Within PBEsol, Rb2NaInI4 in P2/m (-1.5% biaxial strain in the (100) plane) (remark: without LO-TO splitting) is found to have an ω$_{max}$(Γ) of 118 cm-1.

AgInGeTeS$_{3}$ in #1 was studied in r2SCAN, where its hole conductivity effective mass (directional harmonic mean) equals 1.011 m₀, its Hill-averaged shear modulus G$_{H}$ equals 13.75 GPa, its VRH Young's modulus equals 36.14 GPa, its largest normal-mode wavenumber at the simulation cell's Brillouin-zone center equals 372.8 cm-1, its energy relative to the composition-weighted average of AgInGeS$_{4}$ and AgInGeTe$_{4}$ in their I-4 forms equals 14.14 meV/atom and its Poisson's ratio from the Hill-averaged bulk and shear moduli equals 0.314.

As measured, unstrained HfS3 (monoclinic P2_1/m, P21/m) has a highest zone-centre phonon of 524 cm⁻¹ (single crystal, 300 K, Raman). Within HSE06+D3, hafnium trisulfide in #11 (+1.5% uniaxial strain along [010]) (remark: without LO-TO splitting) is found to have an ω$_{max}$(Γ) of 554 cm-1.

Within HSE06, TaNbZn in #129 is found to have a calculated energy gap of 0.00 eV.